HSEsol run on rhombohedral Y₃In₂N₅ (space group R3̄m) finished: calculated band-gap energy = 2.5 eV
SCAN run on Mg2SnGeO6 (space group R3), +2% biaxial strain in the (11-20) plane finished: calculated band-gap energy = 2.5 eV
PBE0 run on orthorhombic Pb₃Zr₂TiO₉ (space group Amm2), external pressure of 2 GPa finished: calculated band-gap energy = 4.6 eV
HSE06@PBE run on monoclinic GeSi₅ (space group Pm), shear strain of +2.4% between the [010] and [001] directions finished: calculated band-gap energy = 0.9 eV
GLLB-SC run on Cd2SeSO8 (space group Amm2), +1.6% biaxial strain in the (001) plane, other dimensions held finished: calculated band-gap energy = 4.3 eV
HSE06@PBE run on GaAlBP3 (space group C2221), on the lattice of GaAlBAs3 finished: calculated band-gap energy = 2.0 eV
PBEsol run on tetragonal In₂MnSnTe₄ (space group I4̄2m), +1.6% (001) biaxial strain finished: calculated band-gap energy = 0.0 eV
PBEsol run on tetragonal KNaTa₂S₆ (space group P4/mmm), external pressure of 4 GPa finished: calculated band-gap energy = 0.0 eV
HSE06+D3(BJ) run on hexagonal InS (space group P6̄m2) finished: calculated band-gap energy = 1.7 eV; vs observed: InS (Pnnm): band gap = 1.9 eV (single crystal, 300 K, optical measurements)
HSE06@PBE run on sinoite (Si₂N₂O) finished: calculated band-gap energy = 6.5 eV
HSE06 run on trigonal InAlBN₃ (space group P3m1) finished: calculated band-gap energy = 0.7 eV
LDA run on rhombohedral LiTaO₃ (space group R3c), external pressure of 12 GPa finished: calculated band-gap energy = 4.0 eV; vs observed: LiTaO3 (R3c) at ambient pressure: band gap = 4.7 eV
PBEsol run on Pb3SnTi2O9 (space group P4/mmm) finished: calculated band-gap energy = 1.8 eV
LDA run on orthorhombic FeCoNi₂ (space group Pmm2) finished: calculated band-gap energy = 0.0 eV
HSE06@PBE run on tetragonal Si₃GeSn₂ (space group I4̄m2), external pressure of 2 GPa finished: calculated band-gap energy = 0.8 eV
HSE06 run on orthorhombic CsTlP₂S₆ (space group Imm2) finished: calculated band-gap energy = 2.7 eV
PBE run on monoclinic MgZnW₂O₈ (space group P2), uniaxially strained by +1% along [001] finished: calculated band-gap energy = 3.1 eV
PW91 run on cubic Ge₃N₄ (space group I4̄3d), +1.5% biaxial (111) strain at constant perpendicular cell length finished: calculated band-gap energy = 1.4 eV
PBEsol run on rhombohedral Nb₃Ta₃PtAl (space group R3) finished: calculated band-gap energy = 0.0 eV
PBEsol run on Pb2Ge5Si5 (space group P3m1), -0.8% biaxial strain in the (0001) plane finished: calculated band-gap energy = 0.0 eV
SCAN run on cubic TaRu₃ (space group Pm3̄m) finished: calculated band-gap energy = 0.0 eV
PBEsol run on AlSb (space group F-43m) finished: calculated band-gap energy = 1.1 eV; vs observed: band gap = 1.6 eV (sphalerite, 298 K)
PBE run on trigonal Cd₂HgZn₃S₆ (space group P3m1) finished: calculated band-gap energy = 0.7 eV
PBE run on trigonal WSiC₂ (space group P3m1), uniaxially strained by -1.5% along [112̄0] finished: calculated band-gap energy = 0.0 eV